Formula & Space group & System & Functional & Remark & Volume [Å³ per atom] & measured \\
\hline
cadmium calcium oxide Cd$_3$CaO$_4$ & Cmmm & under biaxial strain of +1% in the (001) plane & MS-B86bl & - & 13.9 & - \\
BeZnGe$_2$N$_4$ & I-4 & - & HSE06 hybrid DFT & - & 10.2 & - \\
indium bismuth selenide InBiSe$_2$ & C2/c & - & r2SCAN meta-GGA & - & 28.5 & - \\
RbVOCl4 & C2 & - & r²SCAN+D3(BJ) & - & 24.1 & - \\
Ti3Au5 & P4/mmm & - & BEEF-vdW & - & 17.6 & - \\
LiHgSeH & R-3m & - & PBEsol+D3(BJ) & doubtful: it relaxed to a cell whose proportions differ from the given one's by over 8% & 16.4 & - \\
C$_6$H$_{18}$Cr$_2$N$_{12}$ & R-3 & - & r²SCAN+rVV10 & - & 10.0 & - \\
Ti6P2O & C2/m & - & r2SCAN meta-GGA & - & 13.8 & - \\
intermetallic MgLa$_4$Ag$_2$Zn & R-3m & ε_[0001] = +0.5%, uniaxial & PET-OMat-S (machine-learned potential) & - & 28.6 & - \\
zirconium titanium oxide ZrTi$_3$O$_8$ & Pm & ε_[010] = -2.4%, uniaxial & DFT (PBEsol) & - & 11.9 & - \\
NbCrMo$_2$C$_2$N$_2$ & P-3m1 & - & PET-OMat-S (machine-learned potential) & - & 10.0 & - \\
intermetallic YRh$_2$Al$_2$ & I4/mmm & - & HSE06 hybrid DFT & - & 17.6 & - \\
indium gallium aluminum nitride In$_6$GaAlN$_8$ & P3m1 & under biaxial strain of +1.2% in the (0001) plane & r2SCAN meta-GGA & - & 14.5 & - \\
intermetallic HfTi$_2$Zn$_2$Al$_2$ & Cm & Cm ordered phase, 70% dissimilar pairs & r2SCAN meta-GGA & - & 16.2 & - \\
Y$_2$CN$_2$O$_2$ & P6$_3$/mmc & - & MS2 & - & 13.9 & - \\
ruthenium tetroxide & C2/c & ε_[100] = +1.5%, uniaxial & rev-vdW-DF2 & - & 15.4 & - \\
Cu$_2$SiSe$_3$ & Cm & Cm ordered phase, 50% dissimilar pairs & DFT (PBEsol) & doubtful: it relaxed to a cell whose proportions differ from the given one's by over 8% & 20.7 & - \\
Ga4P3N & Pm-3m & - & r2SCAN meta-GGA & - & 15.1 & - \\
Zr2N2BrI & Pmm2 & - & rev-vdW-DF2 & - & 22.9 & - \\
TlSbF$_4$ & C2 & - & r2SCAN meta-GGA & - & 19.1 & TlSbF4 (P21/c): volume = 18.04 Å³/atom (diffraction) \\
ruthenium cobalt nickel germanide RuCo$_2$NiGe$_2$ & P3m1 & - & DFT (PBEsol) & - & 11.9 & - \\
LiNbPt2 & P4/mmm & -1% biaxial strain in the (001) plane & BEEF-vdW & - & 14.8 & - \\
ytterbium gold boride YbAu$_3$B$_2$ & P6/mmm & - & DFT (PBEsol) & - & 15.0 & - \\
Sc$_2$Ag$_2$Cu$_2$CdIn & P-4m2 & - & r2SCAN meta-GGA & - & 17.6 & - \\
intermetallic Nb$_3$Mo$_{13}$ & Amm2 & under biaxial strain of -2.4% in the (001) plane & r²SCAN+D3(BJ) & - & 15.4 & - \\
gold germanide Au$_3$Ge & Pmmn & - & rMS-RPBEl & - & 17.4 & - \\
triniobium aluminide & P4/mmm & - & r2SCAN meta-GGA & - & 17.4 & - \\
C$_5$H$_4$N$_2$O$_2$ & P2$_1$/m & at 2 GPa & r²SCAN+D3(BJ) & - & 8.6 & C5H4N2O2 (P21/m) at ambient pressure: volume = 10.17 Å³/atom (293 K, diffraction) \\
intermetallic CrCoPt$_2$ & P4/mmm & under biaxial strain of +4.5% in the (001) plane & DFT (PBEsol) & doubtful & 13.8 & unstrained CrCoPt2 (P4/mmm): volume = 13.66 Å³/atom (diffraction) \\
copper aluminum disulfide & Cm & - & CHGNet 0.3.0+D3(BJ) (machine-learned potential) & - & 18.0 & CuAlS2 (I-42d): volume = 18.57 Å³/atom (diffraction) \\
intermetallic Pd$_6$NiAl$_2$ & Fmmm & - & DFT (PBEsol) & - & 13.8 & - \\
YSi2 & Cmcm & - & r2SCAN meta-GGA & - & 20.2 & YSi2 (P6/mmm): volume = 17.71 Å³/atom (diffraction) \\